Benchmark for GeS2 (Fdd2)

### Volume
| source | value | notes |
|---|---|---|
| HSEsol | 27.47 Å³/atom | calculated |
| HSE06 hybrid DFT | 28.85 Å³/atom | calculated |
| GAM | 28.46 Å³/atom | calculated |
| DFT (PBE) | 29.39 Å³/atom | calculated |
| DFT (PBEsol) | 27.5 Å³/atom | calculated |
| WC | 27.73 Å³/atom | calculated |
| r2SCAN+SOC | 27.79 Å³/atom | calculated |
| HSE12s | 28.58 Å³/atom | calculated |
| PET-OMAD-S (machine-learned potential) | 27.45 Å³/atom | calculated |
| r2SCAN meta-GGA | 27.76 Å³/atom | calculated |
| MACE-MPA-0 (machine-learned potential) | 29.5 Å³/atom | calculated |
| measured | 24.82 Å³/atom | diffraction |

### Density
| source | value | notes |
|---|---|---|
| DFT (PBE) | 2.576 g/cm³ | calculated |
| DFT (PBEsol) | 2.752 g/cm³ | calculated |
| HSE06 hybrid DFT | 2.62 g/cm³ | calculated |
| HSEsol | 2.76 g/cm³ | calculated |
| r2SCAN meta-GGA | 2.725 g/cm³ | calculated |
| measured | 2.94 g/cm³ | orthorhombic, single crystal |
| measured | 3.01 g/cm³ | orthorhombic, 298 K |
| measured | 2.942 g/cm³ | orthorhombic, 287 K |